Compound & Symmetry & Case & Functional & Remark & Result & lab value \\
\hline
Ti$_{3}$CrCN$_{3}$ & Cm, no. 8 & - & r²SCAN & - & density of states within about 0.2 eV of the Fermi energy 0.263 states/eV per atom; spin polarization P close to the Fermi level -47.19 %; largest single-site spin moment (m$_{max}$) 1.965 Bohr magnetons & - \\
InGaAl₂Sb₄(010) & Cm, monoclinic & thickness t = 6.6 Å & HSE06 & - & electron affinity χ 4.54 eV & - \\
Pb$_{2}$SSe (100) & P4/nmm, no. 129 & film 6.4 angstroms in thickness & HSE06 & - & electron affinity χ 3.76 eV & - \\
KInSe$_{2}$ & I$\bar{4}$2d, no. 122 & - & PBEsol & - & atomic volume 32.5 Å³ per atom & KInSe2 (C2/c): volume = 31.17 Å³/atom (diffraction) \\
Fe (001) & Fm$\bar{3}$m, no. 225 & film 8.5 angstroms in thickness & PBE & doubtful & workfunction 4.90 eV & Fe (Im-3m): work function = 4.4 eV ((001) face, approximate value) \\
MoSeTe & R3m, no. 160 & isolated sheet, number of layers: 2 & PBE+D3(BJ) & doubtful & electron affinity χ 3.41 eV & - \\
quartz (SiO$_{2}$) & P3$_{2}$21, no. 154 & - & SevenNet-0+D3(BJ) (machine-learned potential) & - & atomic volume 12.6 Å³ per atom & volume = 12.56 Å³/atom (298 K, diffraction) \\
MgZn$_{4}$O$_{5}$ & Cm, no. 8 & - & SevenNet-0 (machine-learned potential) & - & E$_{form}$ -1.70 eV per atom & - \\
WMoN2 & Imm2 & (100) surface, 5.7 Å film & PBEsol & - & specific surface energy 2.13 J m⁻² & - \\
tetragonal HfO$_{2}$ (100) & - & film 5.4 angstroms in thickness & r²SCAN & - & valence band maximum below the vacuum level 4.98 eV & - \\
tetragonal ZrO$_{2}$ (100) & - & film 5.4 angstroms in thickness & PBE & - & electron affinity χ 2.23 eV & ZrO2 (phase not stated): electron affinity = 2.4 eV \\
TiSnSe$_{4}$ & P3m1, no. 156 & Bi$_\text{Sn}$ center, 1/4 substitution & PBE+D3(BJ) & - & lattice constant a 3.707 Å; length of lattice vector c 11.99 Å; avg. dopant–NN distance (6 neighbors) 2.806 Å; volume change per atom 1.085 % & - \\
Ga2TeSe & R3m & sheet, 3 layers & LDA & doubtful & electron affinity χ 4.24 eV & - \\
KRb2AgCr2O8 & P-3m1 & - & vdW-DF-cx & - & E$_{form}$ -1.99 eV per atom & - \\
In2Ga4As3P3 & Cm & - & PBEsol & - & hole effective mass (harmonic mean over directions) 0.103 m_0; enthalpy of mixing ΔH$_{mix}$ from the Cm end members InGa$_{2}$P$_{3}$ and InGa$_{2}$As$_{3}$ 5.512 meV atom⁻¹ & - \\
tetragonal BaO2 & I4/mmm & (001) surface, 16.9 Å film & r²SCAN & - & specific surface energy 0.34 J m⁻² & - \\
BaHg & Pm$\bar{3}$m, no. 221 & Cd$_\text{Hg}$ center, 1/16 substitution & PBE & - & substitution energy 0.41 eV & - \\
ZrHfTi$_{2}$O$_{8}$ & P2, no. 3 & - & PBE & - & mean nearest-neighbour (NN) distance of titanium for a coordination number of 6 1.989 Å; mean nearest-neighbour (NN) distance of hafnium for a coordination number of 6 2.076 Å & - \\
trigonal Te (0001) & P3$_{1}$21, no. 152 & film 6.0 angstroms in thickness & r²SCAN & - & electron affinity χ 5.55 eV & Te (P3121): electron affinity = 4.44 eV (298 K) \\
B20 PtAl (110) & - & film 10.3 angstroms in thickness & PBEsol & - & workfunction 4.63 eV & - \\
WIr3O8 & Immm & Al substituting for Ir (site 1 of 2), 1 in 6 & PBE & - & density of states within about 0.4 eV of the Fermi energy 0.433 states/eV per atom & - \\
Hf$_{5}$C$_{2}$N$_{3}$ & C2/m, no. 12 & O$_\text{N}$ center (site 1 of 2), 1/9 substitution & PBE & - & substitution energy -1.38 eV & - \\
H$_{12}$CrN$_{4}$Cl$_{2}$I & C2/m, no. 12 & I$_\text{Cl}^{0}$ center, 40 atoms per supercell & LDA & - & net spin magnetization integrated over the cell 6 Bohr magnetons; largest single-site spin moment (m$_{max}$) 3.144 Bohr magnetons & - \\
Bi3SbSe2Te4 & Pm & sheet, 1 layer & LDA & doubtful: it includes the strain energy of another functional's geometry & E$_{form}$ -0.16 eV per atom & - \\